DFT results

triclinic Sn4Au3Ag3Sb4 (space group P-1)
functional: OFR2
volume: 23.9 Å³/atom

monoclinic Pt3NiNb8 (space group C2/m)
functional: DFT-PBEsol
volume: 16.2 Å³/atom

tetragonal Co4MgGe6 (space group I-42m)
functional: PET-OMat-S (machine-learned potential)
volume: 15.0 Å³/atom

monoclinic Mo4WNb2Ta (space group P2/m)
functional: DFT-HSE06
volume: 16.2 Å³/atom

Ba9Bi2AsO3 (space group P-3m1)
functional: DFT-r2SCAN
volume: 31.4 Å³/atom

Ba4GaFeSe2 (space group Pm)
functional: DFT-r2SCAN
volume: 37.3 Å³/atom

monoclinic ZnAgAu6Ba2 (space group C2/m)
functional: DFT-PBEsol
volume: 24.5 Å³/atom

α-Pt3Nb
functional: DFT-r2SCAN
volume: 15.7 Å³/atom
expt.: Pt3Nb (P21/m): volume = 15.35 Å³/atom (diffraction)

IrAlO4 (space group I41md)
functional: HISS
volume: 9.5 Å³/atom

orthorhombic CoMn (space group Pmma)
functional: DFT-PBEsol
volume: 10.0 Å³/atom

monoclinic Mo2Ba4S7O (space group C2/m)
functional: DFT-PBEsol
volume: 22.8 Å³/atom

monoclinic Sn4Pt4PdNi3 (space group Cm)
functional: PET-OMat-S (machine-learned potential)
volume: 16.8 Å³/atom